DFT results

formula; symmetry; functional; formation energy per atom [eV atom⁻¹]; experiment
chalcopyrite ZGP; I4̄2d; revTPSS; -0.2; formation enthalpy -96.7 kJ/mol, or -0.251 eV/atom
RbFeMo2O8; P-3m1; PBEsol; -1.9; -
iridium sesquisulfide; Pbcn; OFR2; -0.4; formation enthalpy -234 kJ/mol
8H hexagonal perovskite LiBa₄Ta₃O₁₂; -; r2SCAN+rVV10; -3.3; -
CdCl2-type cobalt dichloride; -; rev-vdW-DF2; -0.7; formation enthalpy -313 kJ/mol (CdCl2 type)
rhombohedral bismuth triselenide; R3̄m; PBE; -0.4; formation enthalpy -145.5 kJ/mol (298.15 K, selected average of experimental determinations)
CsYTe₃O₈; R3̄; r2SCAN+rVV10; -1.9; -
zirconium triiodide; Pmmn; optB86b-vdW; -1.0; ZrI3 (phase not stated): formation enthalpy -1.0299 eV/atom (298 K)
monoclinic Berthollet's salt; P2₁/m; PET-OMATPES (a learned potential that was trained on r2SCAN), at its own relaxed structure and not DFT's; -0.8; formation enthalpy -397.7 kJ/mol (298.15 K, National Bureau of Standards evaluation of thermochemical measurements)
MgFe2O4; Imma; PBE+U; -2.1; MgFe2O4 (magnesioferrite, Fd-3m): formation enthalpy -1441.5 kJ/mol (298.15 K)
β-CdTeO3; Pnma; SCAN; -1.3; CdTeO3 (phase not stated): formation enthalpy -645.6 kJ/mol (crystalline)
Zr₅Ge₃; P6₃/mcm; rev-vdW-DF2; -0.8; -